{"formula": "MnRh", "sg": "No. 221", "case": "spins parallel", "xc": "PBEsol", "net moment [μB per atom]": 2.03}
{"formula": "D022 VPt₃", "case": "-3% uniaxial strain along [001], other dimensions held", "experimental value": "unstrained VPt3 (I4/mmm): saturation moment per atom 0.025 μB (4.2 K, high-field magnetization to 150 kOe)", "xc": "PBEsol", "net moment [μB per atom]": 0.05}
{"formula": "MoBr₃ (molybdenum tribromide)", "sg": "No. 221", "xc": "LDA", "remark": "not the ground state; doubtful", "net moment [μB per atom]": 0.00}
{"formula": "FeB-type manganese monoboride", "case": "spins up-up-down-down", "experimental value": "MnB (Pnma): saturation moment per atom 0.96 μB (0 K)", "xc": "PBEsol", "net moment [μB per atom]": 0.00}
{"formula": "UOS (uranium oxysulfide)", "sg": "No. 129", "xc": "PBEsol", "net moment [μB per atom]": 0.64}
{"formula": "CsOsBr6", "sg": "R-3m", "xc": "r²SCAN", "net moment [μB per atom]": 0.38}
{"formula": "Mn₂PtNi₆", "sg": "No. 12", "xc": "PBEsol", "net moment [μB per atom]": 1.04}
{"formula": "CrSeS", "sg": "No. 156", "xc": "SCAN+rVV10", "net moment [μB per atom]": 0.74}